Relaxed structures from a DFT study of O on Te's site in As2Te3 (C2/m)

They can include metastable forms and reference structures, such as a clean host or a free molecule. Learned potentials proposed many of the starting structures, and made any amorphous part.

A periodic cell (As20OTe29), relaxed in r2SCAN+rVV10 with forces of up to 0.20 eV/Å left:
50
Lattice="-0.8559 0 9.9521 7.3066 -10.0542 0.0239 7.3066 10.0542 0.0239" pbc="T T T"
Te 5.341 -6.056 0.343
Te 5.371 6.096 0.319
Te 5.425 -2.039 0.408
Te 12.594 0.002 0.41
Te 5.536 2.146 0.382
As 2.998 1.81 1.224
As 10.186 -4.078 1.413
As 10.056 -0.034 1.378
As 10.121 3.953 1.368
As 2.988 -2.129 1.546
Te 7.473 -8.103 2.734
Te 7.438 -4.135 2.677
Te 7.325 -0.019 2.663
Te 7.401 4.099 2.763
Te 7.453 8.022 2.851
Te 3.672 -3.994 3.316
Te 3.702 3.96 3.266
Te 10.822 -2.02 3.363
Te 10.824 2.03 3.375
Te 3.698 -0.006 3.452
As 8.327 -2.059 4.132
As 8.52 -6.132 4.179
As 1.201 0 4.248
As 8.335 1.994 4.163
As 8.479 6.033 4.309
As 5.262 6.039 5.705
As 5.356 -6.021 5.815
As 12.656 0.022 5.797
As 5.303 1.98 5.83
As 5.266 -1.967 5.867
Te 10.147 0.025 6.496
Te 10.089 -4.001 6.585
Te 2.767 -1.989 6.62
Te 2.806 2.047 6.568
Te 10.154 4.042 6.558
Te 6.289 4.076 7.216
Te 6.329 -8.073 7.315
Te 6.287 -4.006 7.31
Te 6.29 8.052 7.255
Te 6.279 0.009 7.371
As 3.491 -4.017 8.488
As 10.836 -2.01 8.545
As 3.534 4.067 8.452
As 10.887 1.968 8.588
As 3.473 0.111 8.917
Te 8.377 -6.101 9.58
Te 8.313 -2.028 9.575
Te 8.335 2.02 9.555
Te 8.341 6.093 9.615
O 1.97 0.347 9.886

A periodic cell (As20OTe29, charge +2), relaxed in r2SCAN+rVV10 with forces of up to 0.11 eV/Å left:
50
Lattice="-0.8559 0 9.9521 7.3066 -10.0542 0.0239 7.3066 10.0542 0.0239" pbc="T T T"
Te 12.793 0.002 0.209
Te 5.436 -6.096 0.278
Te 5.626 -2.14 0.347
Te 5.442 6.095 0.28
Te 5.625 2.138 0.351
As 10.182 -3.892 1.33
As 10.179 3.887 1.329
As 10.28 0 1.403
As 3.015 -2.233 1.47
O 14.139 0 1.541
As 3.03 2.233 1.484
Te 7.482 0.002 2.724
Te 7.595 -4.074 2.821
Te 7.585 4.075 2.821
Te 7.66 -8.047 2.872
Te 7.657 8.042 2.873
Te 3.836 -4.017 3.31
Te 10.998 -2.025 3.305
Te 11.004 2.029 3.302
Te 3.844 4.025 3.324
Te 3.885 0 3.54
As 8.514 -1.968 4.218
As 8.521 1.972 4.214
As 1.383 -0.002 4.338
As 8.684 -6.028 4.424
As 8.68 6.022 4.422
As 4.954 -1.979 5.505
As 4.951 1.99 5.499
As 5.28 -6.007 5.65
As 12.637 -0.004 5.689
As 5.282 6.009 5.664
Te 10.144 0 6.426
Te 10.05 -4.022 6.566
Te 2.64 2.032 6.648
Te 10.053 4.023 6.566
Te 2.645 -2.028 6.651
Te 6.211 -4 7.065
Te 6.034 0.003 7.149
Te 6.215 4 7.069
Te 6.283 -8.025 7.172
Te 6.286 8.032 7.182
As 3.614 -3.996 8.441
As 10.907 -2.185 8.445
As 10.904 2.179 8.439
As 3.609 3.994 8.445
As 4.001 -0.003 8.814
Te 8.395 -2.016 9.559
Te 8.392 2.012 9.554
Te 8.419 -6.146 9.675
Te 8.419 6.144 9.665

A periodic cell (As20OTe29, charge -2), relaxed in r2SCAN+rVV10 with forces of up to 0.10 eV/Å left:
50
Lattice="-0.8559 0 9.9521 7.3066 -10.0542 0.0239 7.3066 10.0542 0.0239" pbc="T T T"
Te 5.351 -6.054 0.342
Te 5.388 -1.875 0.335
Te 5.39 1.88 0.34
Te 5.349 6.057 0.338
Te 12.581 0.002 0.357
O 2.36 0.002 0.572
As 10.153 -4.113 1.437
As 2.89 -1.587 1.391
As 10.091 -0.002 1.43
As 2.888 1.584 1.388
As 10.149 4.122 1.425
Te 7.426 4.118 2.747
Te 7.429 -4.122 2.762
Te 7.373 0 2.795
Te 7.439 -8.089 2.867
Te 7.432 8.088 2.86
Te 3.706 -3.966 3.346
Te 10.874 -2.033 3.342
Te 10.872 2.036 3.344
Te 3.716 3.97 3.353
Te 3.683 -0.004 3.609
As 8.528 -6.073 4.246
As 8.413 -2.06 4.248
As 8.413 2.058 4.239
As 8.516 6.071 4.233
As 1.119 -0.002 4.365
As 5.196 -5.994 5.735
As 5.172 5.996 5.726
As 5.574 -2.076 5.756
As 12.498 0.001 5.769
As 5.543 2.085 5.757
Te 2.955 -1.999 6.521
Te 9.965 0.001 6.53
Te 2.945 1.992 6.527
Te 10.008 -4.054 6.607
Te 10.029 4.06 6.607
Te 6.239 -8.066 7.198
Te 6.395 0.001 7.217
Te 6.231 8.062 7.192
Te 6.356 -4.097 7.29
Te 6.343 4.104 7.276
As 3.33 -0.016 8.218
As 10.77 -2.043 8.56
As 10.773 2.049 8.564
As 3.571 -3.882 8.657
As 3.566 3.876 8.671
Te 8.347 -6.233 9.633
Te 8.29 -2.073 9.642
Te 8.294 2.077 9.637
Te 8.35 6.228 9.626

A periodic cell (As20OTe29, charge -1, atomic moments summing to 0.6 μB), relaxed in r2SCAN+rVV10 with forces of up to 0.11 eV/Å left:
50
Lattice="-0.8559 0 9.9521 7.3066 -10.0542 0.0239 7.3066 10.0542 0.0239" pbc="T T T"
Te 5.504 -2.004 0.344
O 2.596 -0.001 0.346
Te 5.5 2.006 0.34
Te 5.348 -6.058 0.392
Te 5.35 6.057 0.384
Te 12.566 0.003 0.486
As 2.95 -1.593 1.275
As 2.946 1.583 1.277
As 10.03 0.005 1.447
As 10.132 -4.06 1.456
As 10.131 4.073 1.457
Te 7.443 4.157 2.745
Te 7.465 8.115 2.74
Te 7.473 -8.114 2.752
Te 7.454 -4.158 2.76
Te 7.32 -0.001 2.809
Te 3.728 -3.941 3.309
Te 3.746 3.946 3.322
Te 10.804 -2.026 3.419
Te 10.797 2.035 3.42
Te 3.68 -0.007 3.554
As 8.554 -6.167 4.189
As 8.316 -2.073 4.202
As 8.307 2.08 4.195
As 8.538 6.169 4.18
As 1.141 -0.006 4.257
As 5.248 -2.231 5.744
As 5.222 2.231 5.724
As 5.208 6.089 5.747
As 5.223 -6.097 5.766
As 12.575 0.002 5.825
Te 2.809 -2.06 6.583
Te 10.085 0.004 6.577
Te 2.794 2.051 6.588
Te 10.055 -4.014 6.678
Te 10.066 4.015 6.681
Te 6.196 0.008 7.137
Te 6.278 -4.145 7.245
Te 6.271 4.14 7.221
Te 6.266 -8.095 7.301
Te 6.259 8.088 7.287
As 3.945 -0.001 8.48
As 3.516 -4.052 8.578
As 10.821 -2.005 8.63
As 10.818 2.005 8.635
As 3.511 4.05 8.575
Te 8.339 -6.168 9.63
Te 8.337 6.165 9.622
Te 8.305 -2.05 9.659
Te 8.303 2.053 9.655

A periodic cell (As20OTe29, charge +1, atomic moments summing to 0.5 μB), relaxed in r2SCAN+rVV10 with forces of up to 0.22 eV/Å left:
50
Lattice="-0.8559 0 9.9521 7.3066 -10.0542 0.0239 7.3066 10.0542 0.0239" pbc="T T T"
Te 12.67 0.003 0.196
Te 5.44 -6.107 0.298
Te 5.437 6.109 0.299
Te 5.541 -2.058 0.355
Te 5.543 2.06 0.356
As 10.195 -3.978 1.339
As 10.201 3.976 1.34
As 10.188 0.002 1.428
As 3.052 -2.126 1.475
O 14.082 -0.007 1.48
As 3.06 2.12 1.485
Te 7.41 0.002 2.745
Te 7.556 -8.065 2.785
Te 7.549 -4.104 2.761
Te 7.55 4.102 2.761
Te 7.556 8.063 2.785
Te 3.758 -3.968 3.286
Te 10.962 -2.041 3.312
Te 10.965 2.043 3.313
Te 3.758 3.972 3.289
Te 3.777 0 3.563
As 8.483 -2.001 4.183
As 8.486 2 4.185
As 8.595 -6.023 4.323
As 1.241 -0.001 4.258
As 8.596 6.019 4.324
As 5.329 -5.998 5.688
As 5.324 -1.964 5.695
As 12.562 -0.003 5.705
As 5.314 1.97 5.687
As 5.329 6.001 5.69
Te 10.089 -4.079 6.525
Te 10.079 0.002 6.463
Te 10.088 4.081 6.526
Te 2.898 -1.972 6.647
Te 2.892 1.975 6.647
Te 6.29 -8.036 7.18
Te 6.329 -4.035 7.181
Te 6.31 0.004 7.219
Te 6.322 4.033 7.18
Te 6.292 8.038 7.186
As 10.866 -2.21 8.437
As 10.865 2.211 8.434
As 3.637 -3.925 8.49
As 3.632 3.924 8.49
As 3.655 -0.001 8.713
Te 8.445 -6.172 9.618
Te 8.381 -2.055 9.566
Te 8.38 2.058 9.566
Te 8.445 6.17 9.611

A periodic cell (As20OTe29), relaxed in r2SCAN+rVV10 with forces of up to 0.24 eV/Å left:
50
Lattice="-0.8559 0 9.9521 7.3066 -10.0542 0.0239 7.3066 10.0542 0.0239" pbc="T T T"
Te 5.397 -5.972 0.395
Te 5.352 -1.981 0.448
Te 12.732 -0.002 0.366
Te 5.368 1.995 0.429
Te 5.403 5.975 0.38
As 2.745 2 1.338
As 2.727 -1.969 1.378
As 10.201 0.002 1.426
As 10.224 -4.056 1.513
As 10.213 4.067 1.519
Te 7.388 -8.032 2.695
Te 7.461 -3.996 2.722
Te 7.458 3.986 2.729
Te 7.369 8.016 2.701
Te 7.512 -0.001 2.755
O 2.888 -0.052 3.022
Te 3.546 -3.923 3.425
Te 10.977 -2.046 3.432
Te 10.981 2.039 3.432
Te 3.556 3.927 3.412
As 1.467 -0.016 3.972
As 8.363 -6.056 4.197
As 8.488 -2.015 4.231
As 8.496 2.006 4.237
As 8.351 6.043 4.205
As 5.332 -5.987 5.79
As 12.564 0.004 5.774
As 5.426 1.962 5.849
As 5.331 5.994 5.784
As 5.424 -1.972 5.855
Te 2.93 -1.974 6.548
Te 2.932 1.965 6.533
Te 10.15 -4.092 6.623
Te 10.1 0 6.646
Te 10.151 4.094 6.629
Te 6.314 -8.043 7.201
Te 6.316 8.045 7.197
Te 6.381 -4.035 7.336
Te 6.377 4.033 7.325
Te 6.383 -0.005 7.408
As 3.629 -3.987 8.594
As 10.906 -2.044 8.591
As 3.622 -0.001 8.601
As 10.906 2.058 8.596
As 3.638 3.999 8.572
Te 1.027 -0.001 9.498
Te 8.376 -6.08 9.623
Te 8.375 6.084 9.64
Te 8.407 -2.043 9.672
Te 8.406 2.046 9.676

A periodic cell (As20OTe29, charge +2), relaxed in r2SCAN+rVV10 with forces of up to 0.25 eV/Å left:
50
Lattice="-0.8559 0 9.9521 7.3066 -10.0542 0.0239 7.3066 10.0542 0.0239" pbc="T T T"
Te 12.546 -0.069 0.34
Te 5.411 2.024 0.263
Te 5.347 6.06 0.303
Te 5.382 -6.119 0.396
Te 5.236 -2.103 0.39
As 2.853 1.99 1.067
As 2.689 -2.097 1.211
As 9.927 0.054 1.342
As 10.096 -4.015 1.5
As 10.177 4.041 1.55
Te 7.312 0.087 2.629
Te 7.427 -4.038 2.677
Te 7.405 -7.995 2.767
Te 7.523 4.244 2.885
Te 3.669 4.113 3.174
Te 3.769 -3.918 3.33
Te 10.77 -2.009 3.371
Te 10.792 1.952 3.389
Te 7.615 8.437 3.514
As 1.98 0.431 3.637
As 8.264 -1.957 4.14
As 8.505 -6.043 4.228
As 8.309 2.059 4.201
As 8.746 6.108 4.524
As 5.006 2.079 5.22
As 5.134 -6.187 5.634
As 12.531 -0.081 5.747
As 5.169 6.083 5.662
As 5.502 -2.192 5.905
O 5.686 0.612 5.863
Te 2.373 1.712 6.008
Te 10.003 -4.084 6.552
Te 2.947 -2.038 6.588
Te 10.033 -0.005 6.566
Te 9.965 3.989 6.588
Te 6.077 3.908 6.95
Te 6.15 -8.123 7.192
Te 6.231 -4.349 7.24
Te 6.14 8 7.295
Te 6.566 -0.383 7.587
As 3.512 -4.18 8.42
As 10.713 -1.914 8.495
As 3.559 4.213 8.515
As 3.807 -0.171 8.63
As 10.838 1.96 8.69
Te 1.133 -0.066 9.355
Te 8.304 -6.091 9.548
Te 8.11 -1.998 9.519
Te 8.307 5.966 9.571
Te 8.258 2.111 9.678

A periodic cell (As20OTe29, charge +1, atomic moments summing to 0.5 μB), relaxed in r2SCAN+rVV10 with forces of up to 0.34 eV/Å left:
50
Lattice="-0.8559 0 9.9521 7.3066 -10.0542 0.0239 7.3066 10.0542 0.0239" pbc="T T T"
Te 5.392 2.069 0.163
Te 5.278 6.059 0.278
Te 5.349 -6.08 0.352
Te 5.246 -2.099 0.399
Te 12.547 -0.003 0.365
As 2.866 1.93 1.083
As 2.67 -2.108 1.208
As 9.908 0.045 1.325
As 10.166 4.009 1.476
As 10.044 -4.058 1.574
Te 7.286 0.103 2.572
Te 7.451 4.127 2.724
Te 7.431 -4.091 2.825
Te 7.365 8.093 2.96
Te 7.486 -8.153 3.083
Te 3.78 4.096 3.234
Te 3.667 -3.913 3.283
Te 10.792 2 3.328
Te 10.746 -1.941 3.366
As 1.709 -0.065 3.716
As 8.23 -1.956 4.107
As 8.307 2.016 4.143
As 8.538 6.042 4.285
As 8.766 -6.228 4.515
As 5.047 2.252 5.369
As 5.251 -6.162 5.694
As 5.166 6.164 5.676
As 12.549 -0.006 5.752
As 5.507 -2.18 5.895
O 5.819 0.759 5.921
Te 2.581 2.061 6.373
Te 9.973 -3.96 6.541
Te 2.953 -2.03 6.497
Te 10.059 0.036 6.538
Te 10.056 4.022 6.541
Te 6.142 4.098 7.078
Te 6.229 -8.092 7.246
Te 6.286 -4.283 7.289
Te 6.179 8.073 7.26
Te 6.543 -0.342 7.579
As 3.502 -4.183 8.447
As 3.473 4.168 8.384
As 10.776 -1.948 8.584
As 3.773 -0.208 8.582
As 10.816 1.953 8.592
Te 1.114 -0.042 9.354
Te 8.267 5.991 9.504
Te 8.295 -6.113 9.638
Te 8.157 -2.03 9.566
Te 8.272 2.111 9.583

A periodic cell (As20OTe29), relaxed in r2SCAN+rVV10 with forces of up to 0.12 eV/Å left:
50
Lattice="-0.8559 0 9.9521 7.3066 -10.0542 0.0239 7.3066 10.0542 0.0239" pbc="T T T"
Te 5.533 1.937 0.224
Te 5.447 6.042 0.333
Te 5.375 -6.045 0.446
Te 5.377 -2.09 0.383
Te 12.703 0.046 0.465
As 10.21 -3.926 1.297
As 2.837 -2.019 1.322
As 3.029 1.871 1.262
As 10.172 0.064 1.449
As 10.149 4.036 1.484
Te 7.445 -0.066 2.714
Te 7.402 4.017 2.721
Te 7.427 8.074 2.746
Te 7.598 -8.002 2.798
Te 7.549 -4.115 2.857
Te 3.591 -4.053 3.437
Te 10.989 -1.966 3.418
Te 3.706 -0.085 3.353
Te 10.87 1.993 3.46
Te 3.886 4.079 3.498
As 1.237 -0.017 4.211
As 8.381 1.971 4.212
As 8.393 6.044 4.212
As 8.62 -6.066 4.345
As 8.523 -2.035 4.258
As 4.934 2.361 5.309
As 5.173 6.175 5.708
As 5.315 -5.969 5.819
As 12.649 0.075 5.847
As 5.319 -1.704 6.066
Te 2.756 -2.122 6.587
Te 2.719 1.996 6.606
Te 10.132 3.987 6.63
Te 10.044 -3.977 6.694
Te 10.182 0.026 6.665
Te 6.204 4.068 6.972
Te 6.265 -3.995 7.344
O 5.518 -0.477 7.328
Te 6.259 8.08 7.311
Te 6.289 -7.98 7.353
As 3.825 -0.151 8.332
As 3.661 4.018 8.519
As 3.595 -4.069 8.611
As 10.953 -1.903 8.599
As 10.877 2.058 8.633
Te 8.454 -6.075 9.625
Te 8.369 -1.979 9.637
Te 1.14 -0.018 9.562
Te 8.322 1.999 9.607
Te 8.338 5.982 9.634

A periodic cell (As20OTe29, charge +2), relaxed in r2SCAN+rVV10 with forces of up to 0.11 eV/Å left:
50
Lattice="-0.8559 0 9.9521 7.3066 -10.0542 0.0239 7.3066 10.0542 0.0239" pbc="T T T"
Te 5.385 -5.998 0.336
Te 5.367 1.979 0.265
Te 5.424 6.056 0.348
Te 12.662 0.107 0.387
As 10.168 -3.857 1.321
As 2.686 -2.059 1.318
As 10.107 0.074 1.408
As 10.194 4.01 1.428
As 2.935 2.014 1.503
Te 7.495 -0.066 2.77
Te 7.492 4.006 2.762
Te 7.72 8.044 2.771
Te 7.641 -8.03 2.929
Te 7.593 -4.014 2.866
Te 3.732 -4.08 3.28
Te 11.088 -1.968 3.342
Te 3.855 -0.028 3.297
Te 10.934 2.005 3.36
Te 3.871 4.051 3.491
As 8.456 1.987 4.231
As 8.653 -2.001 4.288
As 8.626 5.931 4.289
As 8.594 -6.008 4.397
As 1.492 0.05 4.369
As 4.845 2.385 5.359
As 5.194 -6.107 5.654
As 5.208 6.182 5.743
As 12.668 0.004 5.77
Te 2.79 -2.074 6.421
As 5.392 -1.81 6.408
Te 9.989 3.974 6.517
Te 10.039 -3.953 6.628
Te 10.197 -0.001 6.592
Te 2.486 2.1 6.56
Te 6.149 4.034 7.009
Te 6.243 -8.006 7.235
Te 6.286 -4.231 7.184
Te 6.345 8.077 7.267
O 5.601 -1.19 8.079
As 3.54 -4.082 8.482
As 3.267 0.182 8.517
As 10.979 -1.891 8.578
As 10.837 2.021 8.566
As 3.564 4.151 8.628
Te 8.406 -1.992 9.579
Te 8.292 1.954 9.553
Te 8.323 5.999 9.556
Te 8.359 -5.997 9.692
Te 0.909 0.118 9.696
Te 4.805 -1.952 9.825

A periodic cell (As20OTe29, charge -2), relaxed in r2SCAN+rVV10 with forces of up to 0.36 eV/Å left:
50
Lattice="-0.8559 0 9.9521 7.3066 -10.0542 0.0239 7.3066 10.0542 0.0239" pbc="T T T"
Te 5.667 2.035 0.31
Te 5.583 -2.134 0.396
Te 5.442 6.058 0.405
Te 5.306 -6.097 0.475
Te 12.622 -0.05 0.48
As 3.113 1.909 1.17
As 3.091 -1.887 1.287
As 10.23 -4.085 1.445
As 10.075 -0.038 1.431
As 10 4.076 1.67
Te 7.519 -8.067 2.641
Te 7.431 -4.149 2.691
Te 7.358 -0.119 2.739
Te 7.377 3.936 2.809
Te 7.533 8.149 2.837
Te 3.792 0.006 3.347
Te 3.708 3.948 3.427
Te 3.726 -4.018 3.536
Te 10.844 -2.063 3.481
Te 10.876 1.927 3.463
As 8.467 -6.117 4.171
As 8.358 -2.118 4.231
As 1.301 0.067 4.188
As 8.341 1.937 4.22
As 8.613 6.316 4.477
As 5.147 6.038 5.661
As 5.153 -6.033 5.79
As 12.53 0.08 5.841
As 5.707 1.964 5.905
As 4.687 -1.859 6.015
Te 2.168 -2.175 6.551
Te 3.1 1.921 6.556
Te 10.046 -4.087 6.681
Te 10.063 -0.004 6.66
Te 10.022 3.956 6.733
O 6.161 0.784 7.123
Te 6.037 -3.894 7.183
Te 6.376 4.23 7.221
Te 6.156 8.039 7.24
Te 6.256 -8.02 7.332
As 4.496 0.047 8.022
As 10.83 -2 8.584
As 3.778 4.025 8.579
As 10.812 1.997 8.683
As 3.576 -4.188 8.761
Te 1.665 -0.061 9.257
Te 8.514 -6.089 9.572
Te 8.308 -2.081 9.643
Te 8.299 1.981 9.701
Te 8.335 6.024 9.811

A periodic cell (As20OTe29, charge -1, atomic moments summing to 0.5 μB), relaxed in r2SCAN+rVV10 with forces of up to 0.10 eV/Å left:
50
Lattice="-0.8559 0 9.9521 7.3066 -10.0542 0.0239 7.3066 10.0542 0.0239" pbc="T T T"
Te 5.557 -2.092 0.324
Te 5.536 2.075 0.298
Te 5.445 6.052 0.427
Te 5.345 -6.115 0.456
Te 12.663 -0.045 0.478
As 2.958 1.988 1.246
As 3.08 -1.838 1.303
As 10.099 -0.026 1.434
As 10.231 -4.053 1.455
As 9.998 4.024 1.599
Te 7.568 -8.094 2.701
Te 7.467 -4.124 2.671
Te 7.431 -0.097 2.733
Te 7.478 3.972 2.908
Te 7.654 8.099 2.93
Te 3.859 0.027 3.307
Te 3.708 3.971 3.43
Te 3.855 -4.094 3.519
Te 10.898 -2.078 3.47
Te 10.885 1.909 3.473
As 8.481 -6.069 4.185
As 8.393 -2.098 4.213
As 1.405 0.059 4.252
As 8.374 1.95 4.277
As 8.765 6.329 4.603
As 4.993 -2.285 5.551
As 5.062 -6.181 5.718
As 5.202 6.069 5.664
As 12.532 0.01 5.774
As 5.476 1.928 5.951
Te 2.558 -2.074 6.502
Te 2.886 2.073 6.552
Te 10.064 -4.026 6.651
Te 10.089 -0.05 6.674
Te 9.943 3.911 6.73
Te 6.133 -4.115 7.061
Te 6.32 4.176 7.215
Te 6.241 8.031 7.195
Te 6.213 -8.094 7.278
O 5.774 0.758 7.275
As 4.137 0.351 8.25
As 10.88 -1.949 8.608
As 3.681 4.181 8.558
As 10.846 1.987 8.668
As 3.624 -4.172 8.751
Te 1.356 0.007 9.464
Te 8.431 -6.029 9.585
Te 8.344 -2.066 9.616
Te 8.305 1.937 9.691
Te 8.373 6.009 9.756

A periodic cell (As20OTe29, charge +2), relaxed in r2SCAN+rVV10 with forces of up to 0.26 eV/Å left:
50
Lattice="-0.8559 0 9.9521 7.3066 -10.0542 0.0239 7.3066 10.0542 0.0239" pbc="T T T"
Te 12.702 0.053 0.295
Te 5.467 2.041 0.32
Te 5.442 -6.093 0.394
Te 5.427 -1.985 0.393
Te 5.473 6.081 0.369
As 2.865 -2.011 1.265
As 2.905 2.103 1.267
As 10.155 -0.021 1.363
As 10.264 -4.013 1.481
As 10.21 4.001 1.536
Te 7.521 -4.065 2.691
Te 7.502 0.003 2.72
Te 7.515 3.979 2.684
Te 7.369 8.024 2.695
Te 7.559 -8.17 2.808
Te 3.602 -3.966 3.336
Te 3.682 3.95 3.349
Te 10.976 -1.998 3.403
Te 11 2.052 3.385
As 8.508 -6.06 4.219
As 8.482 -2.027 4.185
As 8.512 1.991 4.221
As 8.405 6.025 4.165
As 0.741 -0.186 4.512
O 2.54 -0.489 4.754
As 5.205 -5.995 5.674
As 5.513 -1.904 5.687
As 12.473 0.021 5.742
As 5.29 6.051 5.7
As 5.438 2.037 5.783
Te 2.881 -1.882 6.239
Te 10.127 -4.047 6.586
Te 10.023 0.012 6.64
Te 2.948 2.069 6.619
Te 10.072 4.163 6.649
Te 6.232 -7.987 7.144
Te 6.316 -3.966 7.156
Te 6.278 8.063 7.158
Te 6.416 0.033 7.315
Te 6.36 4.087 7.255
As 10.819 1.98 8.509
As 3.674 4.066 8.464
As 10.956 -2.015 8.621
As 3.673 0.087 8.553
As 3.714 -4.145 8.708
Te 1.123 0.044 9.451
Te 8.427 -6.029 9.602
Te 8.342 2.01 9.638
Te 8.424 6.099 9.623
Te 8.411 -2.06 9.669

A periodic cell (As20OTe29), relaxed in r2SCAN+rVV10 with forces of up to 0.23 eV/Å left:
50
Lattice="-0.8559 0 9.9521 7.3066 -10.0542 0.0239 7.3066 10.0542 0.0239" pbc="T T T"
Te 5.416 -5.979 0.365
Te 5.395 -2.005 0.404
Te 12.74 0.003 0.361
Te 5.397 5.969 0.399
Te 5.35 1.967 0.472
As 2.775 -2.042 1.289
As 10.21 -0.01 1.432
As 2.729 1.914 1.438
As 10.205 -4.091 1.505
As 10.24 4.046 1.501
Te 7.353 -7.99 2.705
Te 7.464 -3.973 2.731
Te 7.463 4.011 2.705
Te 7.413 8.061 2.672
Te 7.518 0.007 2.758
O 2.887 0.177 2.99
Te 3.567 -3.927 3.401
Te 10.995 -2.037 3.422
Te 10.981 2.051 3.424
Te 3.553 3.918 3.434
As 1.463 0.052 3.949
As 8.355 -6.029 4.21
As 8.519 -2.001 4.238
As 8.492 2.032 4.222
As 8.374 6.072 4.175
As 5.373 -5.994 5.784
As 5.459 -1.962 5.85
As 12.584 -0.011 5.775
As 5.434 1.979 5.849
As 5.346 5.983 5.794
Te 2.96 -1.958 6.512
Te 2.936 1.978 6.548
Te 10.169 -4.093 6.639
Te 10.117 0.002 6.634
Te 10.181 4.095 6.593
Te 6.34 -8.055 7.203
Te 6.325 8.037 7.208
Te 6.403 -4.031 7.335
Te 6.402 4.028 7.324
Te 6.404 0.014 7.403
As 3.67 -4.018 8.542
As 10.915 -2.069 8.607
As 3.635 0.002 8.591
As 10.912 2.032 8.572
As 3.618 3.959 8.61
Te 1.04 -0.004 9.489
Te 8.373 -6.103 9.648
Te 8.399 6.056 9.593
Te 8.408 -2.05 9.676
Te 8.417 2.038 9.662

A periodic cell (As20OTe29), relaxed in r2SCAN+rVV10 with forces of up to 0.19 eV/Å left:
50
Lattice="-0.8559 0 9.9521 7.3066 -10.0542 0.0239 7.3066 10.0542 0.0239" pbc="T T T"
Te 5.463 -5.964 0.381
Te 5.44 -1.989 0.421
Te 12.786 0.022 0.396
Te 5.442 5.993 0.434
Te 5.385 1.98 0.52
As 2.832 -2.041 1.311
As 10.245 -4.068 1.522
As 10.255 0.003 1.452
As 2.774 1.919 1.514
As 10.29 4.054 1.52
Te 7.394 -7.963 2.738
Te 7.519 4.041 2.736
Te 7.478 8.086 2.708
Te 7.51 -3.95 2.759
Te 7.563 0.022 2.78
O 2.942 0.262 3.058
Te 3.641 -3.917 3.42
Te 11.025 2.067 3.448
Te 11.037 -2.012 3.451
Te 3.601 3.948 3.466
As 1.502 0.084 3.99
As 8.404 -6 4.239
As 8.535 2.049 4.244
As 8.451 6.095 4.209
As 8.563 -1.979 4.266
As 5.396 -5.989 5.798
As 12.616 0.002 5.798
As 5.386 5.999 5.828
As 5.482 -1.938 5.864
As 5.461 2.001 5.882
Te 2.991 -1.933 6.544
Te 2.966 2.007 6.603
Te 10.21 4.108 6.629
Te 10.211 -4.073 6.679
Te 10.154 0.016 6.673
Te 6.374 -8.04 7.222
Te 6.365 8.059 7.237
Te 6.424 -4.018 7.35
Te 6.43 0.032 7.426
Te 6.442 4.046 7.355
As 3.707 -4.012 8.56
As 10.964 -2.059 8.638
As 3.664 0.026 8.636
As 10.959 2.03 8.601
As 3.655 3.966 8.657
Te 1.078 0.018 9.542
Te 8.438 6.069 9.622
Te 8.411 -6.085 9.689
Te 8.457 -2.032 9.7
Te 8.463 2.051 9.684

A periodic cell (As20OTe29, charge -2), relaxed in r2SCAN+rVV10 with forces of up to 0.27 eV/Å left:
50
Lattice="-0.8559 0 9.9521 7.3066 -10.0542 0.0239 7.3066 10.0542 0.0239" pbc="T T T"
Te 5.439 -2.046 0.296
Te 5.337 -6.036 0.374
Te 12.762 -0.068 0.463
Te 5.288 2.038 0.51
Te 5.379 6.009 0.464
As 9.913 4.022 1.298
As 2.504 2.159 1.38
As 10.123 -3.974 1.45
As 3.051 -1.989 1.492
As 10.197 0.02 1.534
Te 7.461 0 2.647
Te 7.284 -7.959 2.681
Te 7.389 -3.951 2.677
Te 7.498 4.106 2.823
As 3.083 -0.089 3.139
Te 3.858 -3.968 3.415
Te 10.834 -2.093 3.446
Te 10.87 1.997 3.445
Te 3.465 3.94 3.423
Te 0.709 -1.271 3.543
As 8.239 -6.026 4.171
As 8.344 -1.963 4.224
As 8.362 2.057 4.18
O 4.287 -0.402 4.408
As 8.889 6.424 4.66
As 5.003 -1.844 5.474
As 5.22 1.999 5.738
As 5.414 -6.046 5.79
As 12.584 -0.053 5.808
As 5.384 5.965 5.847
Te 10.183 -4.09 6.623
Te 10.121 -0.083 6.642
Te 2.737 1.995 6.611
Te 10.19 3.934 6.551
Te 2.614 -2.066 6.68
Te 6.188 -0.033 7.14
Te 6.316 -8.131 7.246
Te 6.318 -4.048 7.251
Te 6.342 3.931 7.317
Te 6.313 7.995 7.349
As 3.551 -4.154 8.475
As 10.894 -2.033 8.628
As 3.513 4.017 8.57
As 3.591 0.196 8.744
As 10.991 1.99 8.696
Te 8.234 5.868 9.434
Te 8.214 -5.989 9.528
Te 8.36 -2.008 9.636
Te 1.038 -0.05 9.651
Te 8.386 1.911 9.655

A periodic cell (As20OTe29, charge -2), relaxed in r2SCAN+rVV10 with forces of up to 0.31 eV/Å left:
50
Lattice="-0.8559 0 9.9521 7.3066 -10.0542 0.0239 7.3066 10.0542 0.0239" pbc="T T T"
Te 5.372 -6.026 0.408
Te 5.43 -2.003 0.427
Te 12.714 -0.002 0.434
Te 5.434 2.007 0.43
Te 5.371 6.027 0.404
As 2.835 -2.06 1.384
As 2.843 2.062 1.376
As 10.179 -4.111 1.456
As 10.187 -0.001 1.467
As 10.176 4.117 1.461
Te 7.387 -4.017 2.714
Te 7.45 0 2.683
Te 7.386 4.01 2.721
Te 7.455 -8.056 2.785
Te 7.445 8.056 2.788
O 3.011 -0.012 3.205
Te 3.567 -3.986 3.495
Te 10.876 -2.023 3.455
Te 10.879 2.018 3.456
Te 3.566 3.981 3.484
As 1.571 -0.003 4.108
As 8.356 -6.037 4.233
As 8.401 -2.021 4.211
As 8.405 2.018 4.217
As 8.354 6.035 4.232
As 5.14 -1.263 5.417
As 5.139 1.26 5.415
As 5.409 -6.082 5.816
As 12.575 0.001 5.816
As 5.408 6.081 5.814
Te 2.9 -1.947 6.575
Te 2.899 1.949 6.569
Te 10.202 -4.058 6.653
Te 10.087 0.001 6.684
Te 10.202 4.054 6.654
Te 6.31 -8.117 7.289
Te 6.368 -4.133 7.254
Te 6.398 -0.002 7.337
Te 6.369 4.131 7.252
Te 6.31 8.114 7.286
As 3.843 -4.008 8.498
As 3.846 4.009 8.495
As 10.886 -2.032 8.622
As 3.612 0.002 8.59
As 10.885 2.035 8.627
Te 8.404 -6.101 9.648
Te 1.083 -0.004 9.59
Te 8.37 -2.047 9.667
Te 8.369 2.047 9.671
Te 8.4 6.101 9.65
